formula & space group & case & functional & result & experimental value \\
\hline
MnPd4Cu3 & P4/mmm & - & PET-OMat-S (machine-learned potential) & elastic constant C44 91.47 GPa; Poisson's ratio (Hill average) 0.368; longitudinal speed of sound in a polycrystal 4.455 km/s; transverse speed of sound in a polycrystal 2.033 km/s; elastic Debye temperature 283.5 K & - \\
Co2CrMoTi4 & No. 123 & (1,1) superlattice & MACE-MPA-0 (machine-learned potential) & energy of formation -0.2 eV per atom & - \\
SrCaGe2O6 & Pmma & 2 + 2 superlattice & DFT-HSE06 & density 5.746 g/cm³; mean distance to the nearest neighbour 2.029 Å; lattice constant a 5.326 Å; lattice constant b 3.764 Å; lattice constant c 10.64 Å; mean distance from Ca to its 12 nearest neighbours 2.645 Å & - \\
germanium phosphide & - & 2D sheet, bilayer, 0° twist, P atop Ge & HISS & ionization potential 5.9 eV & - \\
Ba2Ir3Pt & R-3m & - & LDA (VWN) & calculated band gap 0.0 eV & - \\
Cu4SnGeS2Te4 & Pmn21 & 2 + 2 superlattice & PET-OMat-S (machine-learned potential) & volume 25 Å³ per atom & - \\
As2Ga3In3P4 & No. 21 & (2,2) superlattice & MACE-MPA-0 (machine-learned potential) & volume 25 Å³ per atom & - \\
cubic perovskite lanthanum aluminate & - & - & DFT-r2SCAN & lattice constant a 3.784 Å; density 6.556 g/cm³; mean distance to the nearest neighbour 2.049 Å; mean distance from La to its 12 nearest neighbours 2.676 Å & a = 3.792 Å (cubic, cubic cell); LaAlO3 (perovskite, R-3c): density 6.532 g/cm³ (from unit-cell volume) \\
CoIrW2 & No. 123 & - & DFT-r2SCAN & volume 14 Å³ per atom & - \\
C2MoTaV2 & No. 6 & - & DFT-PBEsol & density of states within about 0.4 eV of the Fermi level 0.547 states/eV per atom & - \\
AsCaH & No. 160 & - & MACE-MPA-0 (machine-learned potential) & shear modulus (Hill average) 15.41 GPa; Young's modulus (Hill average) 40.89 GPa; elastic constant C11 57.07 GPa; elastic constant C12 40.09 GPa; elastic constant C13 25.18 GPa; elastic constant C33 60.13 GPa & - \\
FeMoPt2 & No. 123 & - & DFT-HSE06 & net moment 0.9 μB per atom & - \\
Nb2Se3 & P21/m & - & DFT-PBEsol & volume 20 Å³ per atom & volume 20.02 Å³/atom (diffraction) \\
AuLa2Si2Zn & No. 187 & - & r2SCAN+D3(BJ) & density of states within about 0.4 eV of the Fermi level 0.619 states/eV per atom & - \\
W4Cr & R-3m & - & DFT-r2SCAN & volume 15 Å³ per atom & - \\
Ni3Ti2 & No. 139 & - & MACE-MPA-0 (machine-learned potential) & energy of formation -0.4 eV per atom & - \\